Computed values

TlCaI2Br [Cmcm]
functional: vdW-DF-cx
computed band gap: 3.41 eV

KNaCrO4 [P3m1]
functional: r²SCAN
density: 2.80 g/cm³
energy above competing phases: 18 meV/atom
cohesive energy: 4.49 eV/atom

rhombohedral Ce$_{2}$NTe [R-3m]
functional: r²SCAN
energy of formation: -1.56 eV per atom

Rb2LiAsO4 [Cmc2_1]
functional: GGA-PBE
energy of formation: -1.76 eV per atom

orthorhombic Bi$_{3}$Sb [Cmc2$_{1}$], spin polarization neglected
functional: r2SCAN+D4
energy of formation: 0.03 eV per atom

orthorhombic NbScRa$_{2}$O$_{6}$ [Cmm2]
functional: r²SCAN
net moment: 0.00 μB per atom

triclinic GaPtI$_{7}$ [P-1]
functional: r2SCAN+D4
net moment: 0.00 μB per atom

orthorhombic PtRb$_{2}$Te [Cmcm]
functional: r²SCAN
energy of formation: -0.75 eV per atom

ThMn2SiC [Cmcm]
functional: r²SCAN
energy of formation: -0.52 eV per atom

cubic GaLiRb$_{2}$F$_{6}$ [Fm-3m]
functional: r2SCAN+rVV10
volume: 13.3 Å³ per atom
experiment: GaLiRb2F6 (R-3m): volume 14.17 Å³/atom (diffraction)

trigonal HfLuSbO$_{6}$ [P-31c]
functional: r2SCANh
volume: 12.3 Å³ per atom

tetragonal Al$_{4}$Fe$_{8}$Hf [I4/mmm]
functional: r²SCAN
computed band gap: 0.00 eV